{"compound": "GaClBr2", "space_group": "P1", "system": "on the lattice of InClBr2", "method": "r2SCAN+D4+SOC", "calculated minimum direct band gap [eV]": 2.788}
{"compound": "SnNaN", "space_group": "P6_3mc", "method": "PET-OMat-S+D3(BJ) (machine-learned potential)", "volume [Å^3/atom]": 17, "measured": "volume = 17.44 Å³/atom (220 K, diffraction)"}
{"compound": "AlGa3N3Sb", "space_group": "Amm2", "method": "DFT-r2SCAN", "frequency of the lowest Γ-point optical mode (negative values denote imaginary frequencies) [cm-1]": 58.10}
{"compound": "Cd3Zn2Se3STe", "space_group": "Cm", "system": "+2% uniaxial strain along [010], other dimensions held", "method": "CHGNet 0.3.0+D3(BJ) (machine-learned potential)", "frequency of the lowest Γ-point optical mode (negative values denote imaginary frequencies) [cm-1]": 22.87}
{"compound": "ScGaLi2O4", "space_group": "P2/m", "method": "DFT-PBEsol", "remark": "without LO-TO splitting", "highest-frequency Γ mode without LO–TO splitting [cm-1]": 585}
{"compound": "mercuric fluoride", "space_group": "Pnma", "method": "DD-RSH-CAM", "calculated minimum direct band gap [eV]": 5.066}
{"compound": "AgCa2LiBr6", "space_group": "R3", "system": "constrained to the LiCa2AgCl6 lattice", "method": "DFT-r2SCAN", "remark": "without LO-TO splitting", "highest-frequency Γ mode without LO–TO splitting [cm-1]": 323}
{"compound": "Ti2Hf2CN3", "space_group": "P4mm", "method": "DFT-PBEsol", "intrinsic resistivity at 300 K [micro-ohm cm]": 25}
{"compound": "Zn4SeS2Te", "space_group": "Cm", "system": "+3.6% [100] uniaxial strain, lateral dimensions fixed", "method": "DFT-HSE06", "calculated energy gap [eV]": 1.5}
{"compound": "Mg2SrAsP", "space_group": "P-3m1", "system": "m/n superlattice, m = 2, n = 2", "method": "DFT-PBEsol", "E_form [eV/atom]": -1.0}
{"compound": "Hg4Se2STe", "space_group": "Amm2", "method": "DFT-HSE06", "volume [Å^3/atom]": 30}
{"compound": "NbTaSc2O8", "space_group": "P-1", "method": "DFT-r2SCAN", "calculated energy gap [eV]": 2.8}
{"compound": "Ba2SrBi2", "space_group": "P-3m1", "method": "PET-OMat-S+D3(BJ) (machine-learned potential)", "GH [GPa]": 10.00, "aggregate Young's modulus Y (VRH) [GPa]": 26.47, "elastic stiffness coefficient c11 [GPa]": 39.50, "elastic stiffness coefficient c12 [GPa]": 21.96, "elastic stiffness coefficient c13 [GPa]": 16.93, "elastic stiffness coefficient c33 [GPa]": 36.36}
{"compound": "Zn2Pt2IrNiTa2", "space_group": "C222", "system": "ε_biax = -1.6% in the (001) plane", "method": "DFT-r2SCAN", "volume [Å^3/atom]": 14}
{"compound": "MoSTe", "space_group": "R3m", "method": "rev-vdW-DF2", "volume [Å^3/atom]": 21}
{"compound": "chromium(II) selenide", "space_group": "P6_3/mmc", "method": "DFT-HSE06", "remark": "not the ground state", "density of states within about 0.2 eV of the Fermi energy [states/eV per atom]": 0.263, "spin polarization near the Fermi level [%]": 100, "maximum site-projected spin moment [Bohr magnetons]": 3.926, "measured": "ordered moment = 2.9 μB (powder, for Cr, in the basal plane, neutron diffraction)"}
{"compound": "Sr2ZnAsBi", "space_group": "P2_1/m", "method": "DFT-HSE06", "calculated minimum direct band gap [eV]": 0.665}
{"compound": "ordered Mo1.5W0.5N", "space_group": "Pmm2", "system": "[001] axis strained uniaxially by +2%", "method": "LDA (VWN)", "density of states within about 0.2 eV of the Fermi energy [states/eV per atom]": 0.389}
{"compound": "V2Ba2Se2OF2", "space_group": "I4/mmm", "method": "PBEsol+DMFT", "remark": "not the ground state", "largest lasting magnetic moment of any d shell in the paramagnetic regime [Bohr magnetons]": 2.909, "maximum equal-time d-shell moment [Bohr magnetons]": 3.011}
{"compound": "CaNiRuSi2", "space_group": "I-4m2", "system": "on the lattice of CaPdRuSi2", "method": "DFT-r2SCAN", "frequency of the lowest Γ-point optical mode (negative values denote imaginary frequencies) [cm-1]": 172.4}
{"compound": "Rh3Nb2V", "space_group": "P4/mmm", "method": "DFT-r2SCAN", "E_form [eV/atom]": -0.4}
{"compound": "AgMgCsS2", "space_group": "Cmme", "system": "ε_biax = -1.5% in the (010) plane", "method": "DFT-r2SCAN", "frequency of the lowest Γ-point optical mode (negative values denote imaginary frequencies) [cm-1]": 32.17}
{"compound": "PtIn4", "space_group": "Pm-3m", "method": "SCAN", "density of states within about 0.2 eV of the Fermi energy [states/eV per atom]": 0.533}
{"compound": "CsCdAs", "space_group": "C2/m", "system": "on the lattice of CsZnAs", "method": "DFT-r2SCAN", "remark": "doubtful", "mean clamped-ion dielectric constant": 7.359, "long-wavelength refractive index n∞ averaged over polarisation directions": 2.713}
{"compound": "In3Cu3NbTa", "space_group": "P4mm", "method": "DFT-PBEsol", "volume [Å^3/atom]": 17}
{"compound": "MgCuAl", "space_group": "Imma", "method": "DFT-r2SCAN", "ρ_calc [g cm⁻³]": 4.085, "average nearest-neighbor distance [angstrom]": 2.645, "length of lattice vector a [angstrom]": 5.126, "b [angstrom]": 5.210, "unit cell dimension c [angstrom]": 6.992, "mean bond length between the Cu site and its 6 nearest neighbours [angstrom]": 2.540}
{"compound": "AlNiRuTi", "space_group": "F-43m", "method": "DFT-PBEsol", "volume [Å^3/atom]": 13}
{"compound": "Zr2WMo3N6", "space_group": "P312", "method": "PET-OMat-S (machine-learned potential)", "elastic stiffness coefficient c44 [GPa]": 218.0, "ν_VRH": 0.249, "aggregate compressional wave velocity VP [km/s]": 7.473, "transverse sound velocity vt of the polycrystalline aggregate [km/s]": 4.317, "Debye temperature from elastic wave velocities [K]": 645.6}
{"compound": "Mg2AgAlTe4", "space_group": "I-42m", "method": "PET-OMAD-S (machine-learned potential)", "remark": "without LO-TO splitting", "highest-frequency Γ mode without LO–TO splitting [cm-1]": 302}
{"compound": "Rh4W", "space_group": "I4/mmm", "method": "DFT-r2SCAN", "frequency of the lowest Γ-point optical mode (negative values denote imaginary frequencies) [cm-1]": 93.63}
{"compound": "ScRbTe2", "space_group": "R-3m", "system": "[1-100] axis strained uniaxially by +0.5%", "method": "DFT-PBEsol", "remark": "doubtful", "mean clamped-ion dielectric constant": 8.361, "long-wavelength refractive index n∞ averaged over polarisation directions": 2.892}
{"compound": "GaIn2N3", "space_group": "P-3m1", "system": "[0001] axis strained uniaxially by +0.75%", "method": "DFT-r2SCAN", "volume [Å^3/atom]": 12}